Calculated properties

Sr2TiNbO6 (space group P4/mmm) | DFT (LDA) | bulk modulus B 203 GPa
rock-salt InP | GFN1-xTB (tight binding) | bulk modulus B 99 GPa [measured: bulk modulus = 130 GPa (NaCl, high-pressure phase, extrapolated to zero pressure, ADXD)]
ScInN2 (space group P4/mmm) | DFT-PBE | bulk modulus B 177 GPa
HfNiSi (space group F-43m) | PW91 | bulk modulus B 159 GPa
Sn3N4 (space group I-43d) | SevenNet-l3i5 (machine-learned potential) | bulk modulus B 92 GPa [measured: Sn3N4 (γ, spinel, Fd-3m): bulk modulus = 149 GPa (equation of state)]
TaMo2CrN4 (space group P3m1) | MACE-MPA-0 (machine-learned potential) | bulk modulus B 357 GPa
GaPO4 (space group I-4) | DFT-PBE | bulk modulus B 26 GPa
B2PAs (space group P-4m2) | SevenNet-0 (machine-learned potential) | bulk modulus B 145 GPa
CoPt2Ni (space group Pmmm) | EAM (force field) | bulk modulus B 224 GPa
WGe2SiO8 (space group C2/m) | SevenNet-0+D3(BJ) (machine-learned potential) | bulk modulus B 216 GPa
BaInO2I (space group Cmcm) | DFT-PBEsol | bulk modulus B 34 GPa
PbGeC2 (space group P-4m2) | DFT-PBEsol | bulk modulus B 139 GPa
Ga2TeSe (space group P-6m2) | PBE+D3(BJ) | bulk modulus B 29 GPa
MgCd3Zn2S6 (space group P3m1) | PET-MAD-S 1.6 (machine-learned potential) | bulk modulus B 63 GPa
Ti7NbN8 (space group C2/m) | SevenNet-l3i5 (machine-learned potential) | bulk modulus B 298 GPa
ordered In0.5Al0.5Sb (space group R3m) | PBE+D3 | bulk modulus B 46 GPa
beta-InSe | rev-vdW-DF2 | bulk modulus B 26 GPa [measured: InSe (R3m): bulk modulus = 34.6 GPa (the Reuss average, a lower bound, from the elastic constants)]
Al2NP (space group P3m1) | DFT-PBE | bulk modulus B 111 GPa
GeSi7C8 (space group Pm) | PET-OMAD-S+D3(BJ) (machine-learned potential) | bulk modulus B 216 GPa
ordered Sn0.1Si0.9 (space group R3m) | DFT-PBE | bulk modulus B 79 GPa
Hg3S2Te (space group P3m1) | DFT-PBE | bulk modulus B 42 GPa
Pd | DFT-r2SCAN | bulk modulus B 185 GPa [measured: bulk modulus = 180.8 GPa (fcc)]
ordered Mg3Sb1.5As0.5 (space group R-3m) | MACE-MPA-0 (machine-learned potential) | bulk modulus B 41 GPa
YGa5N6 (space group Cm) | MACE-MPA-0 (machine-learned potential) | bulk modulus B 132 GPa
Ag | MACE-MPA-0 (machine-learned potential) | bulk modulus B 82 GPa [measured: bulk modulus = 104 GPa (fcc)]
ordered Sn0.5Si0.5O2 (space group C2221) | MACE-MPA-0 (machine-learned potential) | bulk modulus B 19 GPa
ordered In0.5Ga0.5Bi (space group P3m1) | DFT-PBEsol | bulk modulus B 38 GPa
Zr3Si3N8 (space group P-6) | PET-OMat-S (machine-learned potential) | bulk modulus B 130 GPa
MnMoP2 (space group P-3m1) | PET-OMat-S (machine-learned potential) | bulk modulus B 165 GPa
Sc4CdAs4S (space group R3m) | PET-OMat-S+D3(BJ) (machine-learned potential) | bulk modulus B 59 GPa
FePdNi2 (space group Pmm2) | PET-OMat-S (machine-learned potential) | bulk modulus B 137 GPa
Cu | DFT-r2SCAN | bulk modulus B 161 GPa [measured: bulk modulus = 140 GPa (fcc)]